Computed values

Q: What does PBEsol give for KHgF (P4/nmm) (remark: without LO-TO splitting)?
A: The highest-frequency Γ mode without LO–TO splitting is 217 1/cm.

Q: What does PBEsol give for MoRu3RhAl3 (#38) (remark: without LO-TO splitting)?
A: The highest-frequency Γ mode without LO–TO splitting is 346 1/cm.

Q: What does HSE06 give for KLa2NbO6 (#12) ((010) in-plane biaxial strain of -1.5%) (remark: without LO-TO splitting)?
A: The highest-frequency Γ mode without LO–TO splitting is 825 1/cm.

Task: estimate the PBEsol result for TiIrHgAl (F-43m) (remark: without LO-TO splitting).
Answer: highest-frequency Γ mode without LO–TO splitting 250 1/cm

Q: What does LDA give for Hf2MoPd (#225) (remark: without LO-TO splitting)?
A: The highest-frequency Γ mode without LO–TO splitting is 197 1/cm.

Q: What does LDA give for TaWTiRu (F-43m) (on the lattice of TaWMoRu) (remark: without LO-TO splitting)?
A: The highest-frequency Γ mode without LO–TO splitting is 287 1/cm.

Q: What does MACE-MPA-0 (machine-learned potential) give for HfGe3Zr4N2 (#69) (remark: doubtful: it relaxed to a cell whose proportions differ from the given one's by over 8%; without LO-TO splitting)?
A: The highest-frequency Γ mode without LO–TO splitting is 662 1/cm.

Q: What does PBEsol give for BeAg2SnTe4 (I-42m) (+2.25% shear strain between [100] and [001]) (remark: without LO-TO splitting)?
A: The highest-frequency Γ mode without LO–TO splitting is 462 1/cm.

Q: What does PET-OMat-S (machine-learned potential) give for Hf2IrCu (#225) (cell parameters taken from Hf2FeCu) (remark: without LO-TO splitting)?
A: The highest-frequency Γ mode without LO–TO splitting is 160 1/cm.

Q: What does LDA give for CsCl-type FeSi ((001) in-plane biaxial strain of +3%) (remark: without LO-TO splitting)?
A: The highest-frequency Γ mode without LO–TO splitting is 297 1/cm.
In the lab, unstrained FeSi (cubic B20, P213) shows a highest zone-centre phonon of 436 cm⁻¹ (Raman scattering).

Task: estimate the PBEsol result for Na2InPb (#216) (remark: without LO-TO splitting).
Answer: highest-frequency Γ mode without LO–TO splitting 152 1/cm

Q: What does rigid-ion Morse (force field) give for Ba4SiGeO8 (Pmn21) (at 4 GPa) (remark: without LO-TO splitting)?
A: The highest-frequency Γ mode without LO–TO splitting is 933 1/cm.

Q: What does PBEsol give for ZrSi2CGe2 (#44) (remark: without LO-TO splitting)?
A: The highest-frequency Γ mode without LO–TO splitting is 819 1/cm.

Q: What does PET-MAD-S 1.6 (machine-learned potential) give for HfZn2Ge (#123) (remark: without LO-TO splitting)?
A: The highest-frequency Γ mode without LO–TO splitting is 210 1/cm.

Task: estimate the HSE06 result for ordered Mg0.2Zn0.8Te (#119) (remark: without LO-TO splitting).
Answer: highest-frequency Γ mode without LO–TO splitting 296 1/cm

Q: What does PBEsol give for BaCaGe4S10 (P1) (remark: without LO-TO splitting)?
A: The highest-frequency Γ mode without LO–TO splitting is 406 1/cm.

Task: estimate the PET-MAD-S 1.6 (machine-learned potential) result for Hg3Zn2S4Te (R3m) (on the lattice of Cd3Zn2S4Te) (remark: without LO-TO splitting).
Answer: highest-frequency Γ mode without LO–TO splitting 332 1/cm

Q: What does PBEsol give for ScVO4 (#13) (remark: without LO-TO splitting)?
A: The highest-frequency Γ mode without LO–TO splitting is 847 1/cm.
When ScVO4 (I41/a) is measured, the highest zone-centre phonon is 826.1 cm⁻¹ (powder, Raman).

Task: estimate the r2SCAN result for LaPdPb2Si (#107) (remark: without LO-TO splitting).
Answer: highest-frequency Γ mode without LO–TO splitting 355 1/cm

Task: estimate the PBEsol result for Ta2W4Mo (#166) ([0001] axis strained uniaxially by +0.8%) (remark: without LO-TO splitting).
Answer: highest-frequency Γ mode without LO–TO splitting 238 1/cm

Q: What does LDA give for YSeI (#59) (remark: without LO-TO splitting)?
A: The highest-frequency Γ mode without LO–TO splitting is 206 1/cm.

Q: What does PBEsol give for Heusler Rh2CuSn (remark: without LO-TO splitting)?
A: The highest-frequency Γ mode without LO–TO splitting is 214 1/cm.

Q: What does PBEsol give for wurtzite InAs (#186) (remark: without LO-TO splitting)?
A: The highest-frequency Γ mode without LO–TO splitting is 211 1/cm.
In experiments on InAs (P63mc), the highest zone-centre phonon is 217.2 cm⁻¹ (nanostructure, 78 K, Raman scattering).

Task: estimate the HSE06 result for SrAgLiGe2 (#119) (cell parameters taken from SrAgCuGe2) (remark: without LO-TO splitting).
Answer: highest-frequency Γ mode without LO–TO splitting 370 1/cm

Q: What does HSE06 give for Na2InGaH4 (#38) ([001] axis strained uniaxially by +0.8%) (remark: without LO-TO splitting)?
A: The highest-frequency Γ mode without LO–TO splitting is 1645 1/cm.

Q: What does r2SCAN give for In4AlAs4Sb (#160) (applied [1-100]–[11-20] shear of +2.25%) (remark: without LO-TO splitting)?
A: The highest-frequency Γ mode without LO–TO splitting is 357 1/cm.

Task: estimate the PET-OMAD-S (machine-learned potential) result for TiSi2C3 (Pmm2) (remark: without LO-TO splitting).
Answer: highest-frequency Γ mode without LO–TO splitting 815 1/cm

Task: estimate the PET-OMat-S (machine-learned potential) result for NbV3Pd8 (C2/m) (remark: without LO-TO splitting).
Answer: highest-frequency Γ mode without LO–TO splitting 221 1/cm

Task: estimate the r2SCAN result for GaAl4PAs4 (Imm2) (at 6 GPa) (remark: without LO-TO splitting).
Answer: highest-frequency Γ mode without LO–TO splitting 469 1/cm

Task: estimate the PBEsol result for LiVF6 (#12) ([001] axis strained uniaxially by +2.4%) (remark: without LO-TO splitting).
Answer: highest-frequency Γ mode without LO–TO splitting 674 1/cm

Task: estimate the r2SCAN+D3(BJ) result for γ-SeO2 (Pmc21) (remark: without LO-TO splitting).
Answer: highest-frequency Γ mode without LO–TO splitting 940 1/cm

Q: What does PBEsol give for K6Zn3O (#12) (remark: without LO-TO splitting)?
A: The highest-frequency Γ mode without LO–TO splitting is 276 1/cm.